First-principles data

| Formula | Symmetry | Case | Method | Remark | Result | experiment |
|---|---|---|---|---|---|---|
| Y2ScInN4 | I-4m2 | - | PBE | - | length of lattice vector a 4.792 Å; unit-cell parameter c 9.473 Å; ρ_calc 6.010 g/cc; mean nearest-neighbor separation 2.333 Å | - |
| defect chalcopyrite cadmium indium telluride | - | +1.6% uniaxial strain along [001] | PBE | - | average volume per atom 37.5 Å^3/atom | unstrained CdIn2Te4 (I-4): volume 34.10 Å³/atom (diffraction) |
| alpha-tungsten monoboride | No. 141 | - | WC | - | DOS within ~0.2 eV of E_F 0.300 states/eV per atom | - |
| monoclinic Ta4VCr2N7 | No. 12 | - | vdW-DF-cx | doubtful: it includes the strain energy of another functional's geometry | E_form -1.01 eV per atom | - |
| cubic ordered In0.75Ga0.25P | No. 215 | -2% biaxial strain in the (001) plane | GLLB-SC | - | hole effective mass m_h* harmonically averaged over directions 0.214 m₀ | - |
| rhombohedral Ta4VC5 | No. 166 | - | PET-OMAD-S (machine-learned potential) | - | E_form -0.64 eV per atom | - |
| orthorhombic Pt5Ni3 | No. 35 | +2% biaxial strain in the (100) plane | MEAM (force field) | - | average volume per atom 13.9 Å^3/atom | - |
| SrSc2TiO6 | Imm2 | - | HSE06 | - | calculated E_g 4.46 eV | - |
| orthorhombic titanium monosilicide (TiSi) | No. 65 | +2% biaxial strain in the (100) plane | PET-OMat-S (machine-learned potential) | - | average volume per atom 14.9 Å^3/atom | - |
| Sr2PdO3 | Immm | +2% uniaxial strain along [001], other dimensions held | WC | - | strain energy per atom 4.669 meV atom⁻¹; uniaxial stress (+ tensile, − compressive) 4.890 GPa | - |
| tetragonal ordered Zr0.5Hf0.5O2 | No. 119 | on the lattice of ZrTiO4 | PBEsol | - | calculated E_g 4.13 eV | - |
| rock-salt HgTe | Fm-3m | started as P3121 | MACE-MPA-0 (machine-learned potential) | doubtful: the cell's symmetry or starting geometry may have kept it from a lower structure | E_form -0.04 eV per atom | HgTe (F-43m): formation enthalpy -7.6 kcal/mol (298 K) |